Computed values

B2 MgY [Pm-3m], +0.8% uniaxial strain along [110]; DFT-PBEsol; calculated density 3.529 g/cm3; average nearest-neighbor distance 3.253 Å; minimum first-shell coordination distance d_min of Mg 3.253 Å; longest Mg bond length in the first coordination shell 3.265 Å; mean transverse strain ε_trans -0.215 %
MgZnO2 [P-6m2]; optB88-vdW; theoretical bandgap energy 1.33 eV; vs experiment: Mg0.5Zn0.5O (alloy): band gap = 4.5 eV (film)
YPS4 [I-4]; DFT-PBEsol; theoretical bandgap energy 1.41 eV
BaAlSiH [P3m1], -2.4% uniaxial strain along [0001]; vdW-DF; theoretical minimum direct band gap 1.259 eV
HfNbC2 [P4/nmm], 2 + 2 superlattice; DFT-PBE; D(E) averaged from about 0.4 eV below to about 0.4 eV above EF 0.294 states/eV per atom
diamond (C), +1% biaxial strain in the (001) plane; PET-OMAD-S+D3(BJ) (machine-learned potential); E(ε) − E(0) 3.591 meV per atom; average of the two in-plane principal stresses (tension taken as positive) 10.35 GPa
GaBP2 [P3m1]; DFT-PBEsol; bulk modulus B0 112 GPa
3C-SiC, -2% uniaxial strain along [110]; DFT-PBE; electron effective mass 0.29 m₀; vs experiment: unstrained SiC (zincblende, F-43m): electron mass = 0.31 m_e
YGaN2 [P-4m2]; GW (G0W0@PBE); theoretical minimum direct band gap 2.610 eV
rock-salt BaSe [Fm-3m], at 3 GPa; DFT-PBEsol; bulk modulus B0 53 GPa; vs experiment: BaSe (rock-salt, Fm-3m) at ambient pressure: bulk modulus = 36 GPa
tetragonal PtS; DFT-PBEsol; E_f -0.47 eV atom⁻¹; vs experiment: formation enthalpy = -81.6 kJ/mol (cooperite)
Hf3MoN4 [P-6m2], on the lattice of Nb3MoN4; DFT-PBEsol; average nearest-neighbor distance 2.161 Å; mean distance between the hafnium site and the 6 closest atoms 2.200 Å
galena (PbS), at 4 GPa; PET-OMAD-S (machine-learned potential); cell volume per atom 24.1 A^3/atom; vs experiment: PbS (Fm-3m) at ambient pressure: volume = 25.91 Å³/atom (150 K, diffraction)
L12 TiPd3; DFT-PBEsol (remark: doubtful); D(E) averaged from about 0.2 eV below to about 0.2 eV above EF 0.322 states/eV per atom
orthorhombic FeS2, +3% uniaxial strain along [001]; LAK; theoretical bandgap energy 1.50 eV
B2NP [I-42d], +1% biaxial strain in the (110) plane; DFT-PBEsol; electron effective mass 0.34 m₀